First-principles data

## LiInW2O8 (#3)
r2SCAN results
computed lowest direct bandgap: 3.576 eV

## Ba4Y2ScSbSe10 (#8)
HSE06 results
computed lowest direct bandgap: 1.857 eV

## double perovskite Ba2YTaO6 (#225)
GW (G0W0@PBEsol) results
computed lowest direct bandgap: 4.902 eV
lab value: band gap = 4.6 eV (powder, diffuse reflectance)

## In2SeS (#187), (0001) in-plane biaxial strain of -0.8%
HSE06@PBE results
computed lowest direct bandgap: 1.350 eV

## SiGeO4 (Cmmm)
HSE06@PBE results
computed lowest direct bandgap: 5.046 eV

## YGaN2 (#156), lattice parameters set to InGaN2 values
GW (G0W0@PBE) results
computed lowest direct bandgap: 2.491 eV

## RbTlBi2O4 (#5), -2% uniaxial deformation along [100]
PBE results
computed lowest direct bandgap: 2.260 eV

## ScGe2SbSe5 (#156)
HSEsol results
computed lowest direct bandgap: 0.954 eV

## WSTe (#160)
PBE0 results
computed lowest direct bandgap: 2.693 eV

## GeY2Sb2Te7 (#156), (0001) in-plane biaxial strain of +3%, no out-of-plane cell relaxation
LDA results
computed lowest direct bandgap: 0.490 eV

## Al7P2As5 (#160)
r2SCAN results
computed lowest direct bandgap: 2.666 eV

## pyrite-type RuS2 (#205), (001) in-plane biaxial strain of +1.5%, no out-of-plane cell relaxation
HSE06@PBE results
computed lowest direct bandgap: 2.096 eV
lab value: unstrained RuS2 (Pa-3): smallest direct gap = 1.85 eV

## B3P2As (#36)
HSE06 results
computed lowest direct bandgap: 2.057 eV

## Ta2O5 (Pmm2), +2% biaxial strain in the (001) plane, other dimensions held
PBE0@PBE results
computed lowest direct bandgap: 4.932 eV
lab value: unstrained Ta2O5 (Amm2): band gap = 4.0 eV (powder, diffuse reflectance)

## AlIn2N3 (#164)
GW (G0W0@PBE) results
computed lowest direct bandgap: 1.622 eV

## Mo2S3Se (#156), (0001) in-plane biaxial strain of +3%, no out-of-plane cell relaxation
PBE0@PBE results
computed lowest direct bandgap: 2.252 eV

## beta-quartz GeO2
RPBE results
computed lowest direct bandgap: 3.497 eV
lab value: GeO2 (rutile, P42/mnm): band gap = 4.68 eV (10 K, optical absorption)

## fluoroperovskite CsCaF3
GW (G0W0@PBE) results
computed lowest direct bandgap: 10.40 eV

## MgZn5O6 (#115)
PBE0@PBE results
computed lowest direct bandgap: 3.385 eV

## WMoO4 (#187)
LDA results
computed lowest direct bandgap: 1.267 eV

## Sn2SSe3 (#10), (001) in-plane biaxial strain of +1.2%
HSE06@PBE results
remark: doubtful
computed lowest direct bandgap: 1.366 eV

## MgCdGeSiO6 (#146), (0001) in-plane biaxial strain of -3%
PBE0@PBE results
computed lowest direct bandgap: 6.168 eV

## InBiSTe2, freestanding sheet
HSEsol results
computed lowest direct bandgap: 1.557 eV

## GaAlN2 (#31), (100) in-plane biaxial strain of +3%
PBE0@PBE results
computed lowest direct bandgap: 4.303 eV

## rhombohedral Bi2Se3
B3LYP results
computed lowest direct bandgap: 0.950 eV
lab value: band gap = 0.16 eV (layered, ambient-pressure phase, optical)

## AlNbAs2I2, sheet
HSE06@PBE results
computed lowest direct bandgap: 1.381 eV

## Li5ClBr4 (#139)
HSE06 results
computed lowest direct bandgap: 6.319 eV

## Sc3In2Al3N8 (#12)
PBEsol results
computed lowest direct bandgap: 1.578 eV

## BN (#42), (010) in-plane biaxial strain of +1.2%
PBEsol results
computed lowest direct bandgap: 4.356 eV
lab value: BN (hexagonal (h-BN), P63/mmc): smallest direct gap = 6.4 eV (film, 300 K, photocurrent spectroscopy)

## Mg3P2 (#164)
GW (G0W0@PBE) results
computed lowest direct bandgap: 2.531 eV
lab value: Mg3P2 (Ia-3): band gap = 1.6 eV (approximate value)

## BaLuO2I (#63)
PBEsol results
remark: doubtful
computed lowest direct bandgap: 2.760 eV

## Ge2Bi2Te5 (Cm), -1% biaxial strain in the (010) plane
PBEsol results
computed lowest direct bandgap: 0.282 eV